Calculated properties

PBE+D3(BJ) gives Sn3SSe5 [P3m1] a volume of 24.9 Å³ per atom. DFT (PBE) predicts that Ta3Ge4Si2 [C222] has a density of states within about 0.2 eV of the Fermi level of 0.365 states/eV per atom. DFT (PBE) predicts that NiPt2Fe [P4/mmm] has a net magnetic moment of 1.07 μB per atom. DFT (PBEsol) gives AgIn2Sn2 [I4/mmm] (-1% uniaxial strain along [110]) a density of states within about 0.2 eV of the Fermi level of 0.412 states/eV per atom and a uniaxial stress, positive in tension of -0.315 GPa. WC gives TiPtNi2Si4 [Pm] (remark: doubtful: it includes the strain energy of another functional's geometry) a formation energy of -0.48 eV per atom. HSE06 hybrid DFT gives BN [Fm-3m] a calculated smallest direct gap of 7.239 eV. As measured, BN (hexagonal (layered), P63/mmc) has a smallest direct gap of 6.42 eV (film, 300 K, photocurrent excitation spectroscopy). DFT (PBEsol) predicts that FeNaO2 [C2/m] (-1% uniaxial strain along [001]) has a volume of 10.3 Å³ per atom. Experiment gives unstrained FeNaO2 (Pna21) a volume of 13.60 Å³/atom (diffraction). SevenNet-l3i5 (machine-learned potential) predicts that Mg4GeSiO8 [P3m1] (+2.25% biaxial strain in the (10-10) plane, other dimensions held) has an energy relative to the unstrained cell of 9.859 meV/atom and a mean in-plane stress, positive in tension of 5.984 GPa. DFT (PBE) predicts that a sheet of VS2 has a spin polarisation near the Fermi level of 0.85 %. SCAN gives MgSnGe2Sb4 [Cm] (-3% uniaxial strain along [010]) a density of states within about 0.2 eV of the Fermi level of 0.361 states/eV per atom. HSE06@PBE predicts that Zr3SnO8 [R-3] has a calculated smallest direct gap of 5.471 eV. DFT (PBE) gives Co [Fm-3m] a bulk modulus of 215 GPa. When it is measured, the bulk modulus is 187 GPa (fcc). r2SCAN meta-GGA gives cubic Al3Ti a density of states within about 0.2 eV of the Fermi level of 0.550 states/eV per atom, a mean Fermi velocity of 5.427 10⁵ m/s, a shear modulus (Hill average) of 79.18 GPa, a Young's modulus (Hill average) of 193.7 GPa, an elastic constant C11 of 206.8 GPa and an elastic constant C12 of 71.33 GPa. As measured, Al3Ti (DO_22, I4/mmm) has a Young's modulus of 216 GPa (298 K). As measured, Al3Ti (tI8, I4/mmm) has a shear modulus of 93 GPa (polycrystal, average of single-crystal constants). r2SCAN meta-GGA gives Ag4NiO3 [C2/c] a largest spin moment on one atom of 1.580 μB. r2SCAN+rVV10 gives GaAgO2 [P4/mmm] a volume of 12.6 Å³ per atom. Experiment gives GaAgO2 (Pna21) a volume of 13.59 Å³/atom (293 K, diffraction). DFT (PBEsol) gives SiGe [P63/mmc] a density of 4.755 g/cm³, a mean distance to the nearest neighbour of 2.601 Å, a lattice constant a of 3.723 Å, a lattice constant c of 5.862 Å and a shortest distance from Si to another atom of 2.601 Å. DFT (PBE) predicts that SnCu2BaSe4 [Ama2] (-1.6% biaxial strain in the (100) plane) has a lattice constant a of 11.36 Å, a lattice constant b of 11.24 Å, a lattice constant c of 6.739 Å, a density of 5.396 g/cm³, a mean distance to the nearest neighbour of 2.577 Å and a shortest distance from Se to its first shell of neighbours of 2.436 Å. Measurements on SnCu2BaSe4 (Ama2) find a = 11.121, b = 11.237, c = 6.753 Å (298 K, diffraction, on the paper's own axes). Measurements on unstrained SnCu2BaSe4 (orthorhombic, Ama2) find a density of 5.501 g/cm³ (calculated from X-ray cell). DFT (PBEsol) gives SnZrCa2O6 [P4/mmm] (remark: without LO-TO splitting) a highest zone-center phonon frequency of 817 cm⁻¹. r2SCAN meta-GGA gives Y2Zr2O7 [Fd-3m] (-1.6% biaxial strain in the (001) plane) a density of 5.549 g/cm³, a mean distance to the nearest neighbour of 2.121 Å, a shortest distance from O to its first shell of neighbours of 2.069 Å, a longest distance from O to its first shell of neighbours of 2.256 Å and a strain normal to the (001) plane of 1.077 %. PBE+D4 predicts that InTe [P-6m2] has a volume of 35.5 Å³ per atom. Experimentally, InTe (Fm-3m) has a volume of 29.22 Å³/atom (diffraction). GW (G0W0@PBEsol) predicts that Zn3CdSe4 [P3m1] has a calculated band gap of 1.72 eV. Measurements on Zn3CdSe4 (alloy, F-43m) find a band gap of 2.46 eV (film, 15 K, photoluminescence). PBE+D3(BJ) predicts that ZrSiS [P4/nmm] (remark: doubtful) has an elastic constant C44 of 87.94 GPa, a Poisson's ratio (Hill average) of 0.215, a longitudinal speed of sound in a polycrystal of 7.308 km/s, a transverse speed of sound in a polycrystal of 4.401 km/s and an elastic Debye temperature of 568.4 K. PET-OMat-S (machine-learned potential) gives cubic AlLaO3 (+0.5% biaxial strain in the (001) plane) a volume of 11.1 Å³ per atom. In experiments on unstrained AlLaO3 (Pm-3m), the volume is 11.11 Å³/atom (diffraction). DFT (PBE) gives TiNbCSi [R3m] (at 2.5 GPa) a volume of 13.5 Å³ per atom. DFT (PBEsol) predicts that SnGe [I-4m2] (+3.6% uniaxial strain along [110]) has a density of states within about 0.2 eV of the Fermi level of 0.447 states/eV per atom, a mean Fermi velocity of 12.51 10⁵ m/s and a uniaxial stress, positive in tension of 3.272 GPa. r2SCAN+D3(BJ) gives TaMo2NbS8 [P-6m2] a volume of 18.6 Å³ per atom. HSE06@PBE gives BAlAsSb [R3m] a calculated band gap of 1.27 eV. DFT-LDA gives ZnPbSeTe [P3m1] a density of 6.608 g/cm³, a mean distance to the nearest neighbour of 2.620 Å, a lattice constant a of 4.045 Å, a lattice constant c of 8.500 Å and a mean distance from the Zn site to its 4 nearest neighbours of 2.489 Å. DFT (PBEsol) gives ScAuSe2 [P3m1] (+1.2% biaxial strain in the (11-20) plane) a lattice constant a of 4.304 Å, a lattice constant c of 6.276 Å, a density of 6.673 g/cm³, a mean distance to the nearest neighbour of 2.589 Å, a shortest distance from Se to its first shell of neighbours of 2.551 Å and a longest distance from Se to its first shell of neighbours of 2.654 Å. rev-vdW-DF2 predicts that AlYN2 [R-3m] has a mean electron effective mass of 0.31 electron masses. PBE0 predicts that Ge2SnTiO6 [P4/mmm] has a calculated band gap of 3.57 eV. MACE-MPA-0 (machine-learned potential) gives Pb2HfTaO6 [P4/mmm] a shear modulus (Hill average) of 64.65 GPa, a Young's modulus (Hill average) of 171.9 GPa, an elastic constant C11 of 299.0 GPa, an elastic constant C12 of 99.46 GPa, an elastic constant C13 of 104.5 GPa and an elastic constant C33 of 294.7 GPa.